First-principles data

Formula, Space group, Case, experimental value, Functional, Remark, Formation energy [eV per atom]
rhombohedral GeIn₂Te₄, "R3̄m, no. 166", -, -, LDA, doubtful: it includes the strain energy of another functional's geometry, -0.2
cubic ordered ZnSe₀.₇₅S₀.₂₅, "P4̄3m, no. 215", -, -, SevenNet-l3i5 (machine-learned potential), -, -0.7
orthorhombic ordered YAl₁.₅In₁.₅N₄, "Cmm2, no. 35", -, -, optB88-vdW, doubtful: it includes the strain energy of another functional's geometry, -1.0
trigonal PdTeSe, "P3m1, no. 156", -, -, GGA-PBEsol, -, -0.3
monoclinic VNbTiWO₈, "Pm, no. 6", -, -, GGA-PBEsol, -, -2.6
monoclinic MgCuS₂, "C2/m, no. 12", -, -, RPBE, doubtful: it includes the strain energy of another functional's geometry, -0.6
rhombohedral ordered In₀.₅Al₀.₅P₀.₅As₀.₅, "R3m, no. 160", -, -, PBE+D3(BJ), doubtful: it includes the strain energy of another functional's geometry, -0.3
rhombohedral BiI3, R-3, "sheet, 1 layer", -, PBE+D3(BJ), -, -0.7
Ta3NbW2C6, P-62m, -, -, r²SCAN, -, -0.2
monoclinic NaH₄AsO₅, "P2₁/m, no. 11", -, -, SevenNet-0+D3(BJ) (machine-learned potential), -, -1.3
LaScTa2O8, C2, -, -, PBE+rVV10L, doubtful: it includes the strain energy of another functional's geometry, -3.2
rhombohedral ordered CdSe₀.₅Te₀.₁₂₅S₀.₃₇₅, "R3m, no. 160", -, -, GGA-PBE, -, -0.6
orthorhombic ordered Hf₀.₅Ti₀.₅NCl, "Pmm2, no. 25", "freestanding sheet, layer number N = 1", -, PBE+D3(BJ), -, -1.7
cubic InY₃N₄, "Pm3̄m, no. 221", -, -, SevenNet-0 (machine-learned potential), -, -1.3
orthorhombic Fe₂BaS₃, "Cmcm, no. 63", -, -, GGA-PBE, -, -1.0
Ni3Al4, C2/m, -, -, GGA-PBEsol, -, -0.4
hexagonal cesium cadmium bromide (CsCdBr₃), "P6₃/mmc, no. 194", -, "formation enthalpy = -743 kJ/mol (powder, 298.1 K, solution calorimetry)", PET-MAD-S 1.6 (machine-learned potential), -, -1.6
monoclinic ordered Ga₀.₈₇₅Al₀.₁₂₅P₀.₃₇₅As₀.₆₂₅, "Pm, no. 6", -, -, GGA-PBE, doubtful: it includes the strain energy of another functional's geometry, -0.4
CsKF2, P4/mmm, -, -, r²SCAN, -, -2.8
orthorhombic VTiO₄, "Pmn2₁, no. 31", -, -, GGA-PBE, -, -2.7
rhombohedral ordered Mg₀.₅Zn₀.₅Te₀.₂₅Se₀.₇₅, "R3m, no. 160", -, -, GGA-PBEsol, -, -0.8
Al3P2As, Pmn21, -, -, LDA, -, -0.6
orthorhombic tantala (Ta₂O₅), "Pbam, no. 55", -, Ta2O5 (phase not stated): formation enthalpy = -2047 kJ/mol (298 K), MACE-MPA-0 (machine-learned potential), -, -3.0
MoReS4, Pm, -, -, r2SCAN+rVV10, doubtful: it includes the strain energy of another functional's geometry, -0.7